Calculated properties

1. orthorhombic PbZrO₃ in Amm2: SevenNet-l3i5 (machine-learned potential) V/N 15.2 Å^3/atom; vs experiment: volume = 14.36 Å³/atom (diffraction)